1. MgZr2Ti (P4/mmm): optB88-vdW volume 21.4 Å³ per atom
2. CsNaZn2P2 (cesium sodium zinc phosphide) (P-3m1, no. 164): vdW-DF3-opt2 volume 23.6 Å³ per atom
3. Cu2Rh3Al5 (P4/mmm): DFT (PBEsol) volume 13.0 Å³ per atom
4. FeAl (Pm-3m): r2SCAN meta-GGA volume 11.6 Å³ per atom; vs expt.: volume 12.32 Å³/atom (diffraction)
5. Cs2NaZnF6 (Fm-3m), at 4 GPa: DFT (PBEsol) volume 15.1 Å³ per atom
6. Ge7Sn (Cm, no. 8): DFT (PBEsol) volume 24.2 Å³ per atom
7. BaZnCdO3 (barium zinc cadmium oxide) (Imm2, no. 44): r2SCAN meta-GGA volume 14.7 Å³ per atom
8. Li2Ba2ZrSe5 (C2/m): BEEF-vdW volume 27.1 Å³ per atom